Formula, Symmetry, System, Method, Remark, Result, measured
zirconium(IV) molybdate, P-3m1, "2D sheet, thickness 1 layer", DFT-LDA, -, conduction band minimum below the vacuum level 5.8 eV, -
GeBiSbTe4, P2/m, "2D sheet, thickness 1 layer", rev-vdW-DF2, -, VBM depth below vacuum 5.2 eV, -
ordered Ga0.2Al0.8As0.2P0.8, I-4, -, GGA-PBEsol, -, directional harmonic mean hole mass ⟨1/mh*⟩⁻¹ 0.298 m0; mixing enthalpy with respect to I-4 GaAl4As5 and I-4 GaAl4P5 4.472 meV atom⁻¹, -
HfZrCN, P3m1, "Na substituting for Hf, 1 in 9", optB88-vdW, -, D(E) averaged from about 0.4 eV below to about 0.4 eV above EF 0.303 states/eV per atom, -
GaAl4As5, Cm, "neutral As vacancy (site 2 of 5), 30-atom cell", GGA-PBE, "doubtful: the moment doesn't fit the electron count, so bands are partly filled on this k-mesh", net spin magnetization integrated over the cell 0.777 μ_B; largest single-site spin moment (m_max) 0.044 μ_B, -
zincblende zinc monoxide, -, -, PBEsol+D3(BJ), -, V/N 11 Å³ per atom, "ZnO (P63mc): volume = 11.90 Å³/atom (298 K, diffraction)"
V5B2Si, Fmmm, "O_B center, site fraction 1/8", r2SCAN meta-GGA, -, length of lattice vector a 8.201 Å; b-axis lattice constant 8.097 Å; unit-cell edge length c 10.62 Å; d_avg (doped site to nearest atom) 2.112 Å; relative variation of the volume per atom -0.620 %, -
Hf6C5, C2/m, "B substituting for C (site 3 of 3), 1 in 15", PET-OMAD-S (machine-learned potential), -, substitution energy E_sub 1.3 eV, -